Simulation summary

Q: What does DFT-r2SCAN give for potassium hexafluorobismuthate(V) (Ia-3, No. 206)?
A: The volume is 17.2 Å³ per atom.
Measurements on it find a volume of 17.27 Å³/atom (diffraction).

Task: estimate the DFT-r2SCAN result for Zr2PTe (P63/mmc).
Answer: volume 21.6 Å³ per atom